Simulation summary

Compound & Space group & System & Theory & Formation energy [eV per atom] & measured \\
\hline
Cr2SnO5 & C2/c & - & r²SCAN+U+rVV10 & -2.16 & - \\
monoclinic Li2AgF6 & P21/c & - & DFT-r2SCAN & -1.96 & - \\
tetragonal Ag2CdAt4 & I-42m & - & r²SCAN+rVV10 & -0.28 & - \\
RuSF2 & P21 & - & r²SCAN+rVV10 & -1.38 & - \\
Mo2Fe3Si & P4332 & - & DFT-r2SCAN & -0.17 & - \\
cubic Mn3AlB & Pm-3m & - & SCAN & -0.12 & - \\
tetragonal Mg2PdPt & I4/mmm & - & DFT-r2SCAN & -0.83 & - \\
triclinic ordered BaGe0.5Si0.5P2 & P1 & - & DFT-r2SCAN & -0.61 & - \\
TlAuSe2 & P4/mbm & - & r²SCAN+rVV10 & -0.25 & - \\
C40 vanadium disilicide & - & - & DFT-r2SCAN & -0.47 & formation enthalpy -112.4 kJ/mol (powder, high-temperature calorimetry) \\
tetragonal Th2IrS & I41/amd & - & DFT-r2SCAN & -1.58 & - \\
trigonal In2Al & P-3 & - & DFT-r2SCAN & 0.04 & - \\
D019 Fe3Sn & P63/mmc & - & DFT-r2SCAN & 0.07 & - \\
trigonal NiIn4C2 & P-3 & nonmagnetic calculation & DFT-r2SCAN & -0.05 & - \\
triclinic SrFe6Sb & P-1 & - & DFT-r2SCAN & -0.23 & - \\
hexagonal La2Cr2B3 & P6/mmm & - & DFT-r2SCAN & -0.20 & - \\
monoclinic Ti2NbAl2 & C2/m & - & DFT-r2SCAN & -0.37 & - \\
monoclinic GaMoO2 & P21/m & - & DFT-r2SCAN & -1.59 & - \\
tetragonal Zn3Sb2As4 & P43212 & - & r²SCAN+rVV10 & -0.14 & - \\
tetragonal NaLi3Ca3B21AsF & P4/mmm & - & r²SCAN+rVV10 & -0.60 & - \\
orthorhombic Ca3LaGaSb4 & Pmmm & - & DFT-r2SCAN & -0.84 & - \\
monoclinic CrSi3 & P2/c & - & DFT-r2SCAN & -0.10 & - \\
tetragonal ordered Rb0.5Na0.5MnP & P4/nmm & - & r²SCAN+rVV10 & -0.68 & - \\
tetragonal iron monosulfide & P4/nmm & - & DFT-PBEsol & -0.59 & FeS (α, P-62c): formation enthalpy -95.4 kJ/mol (298 K) \\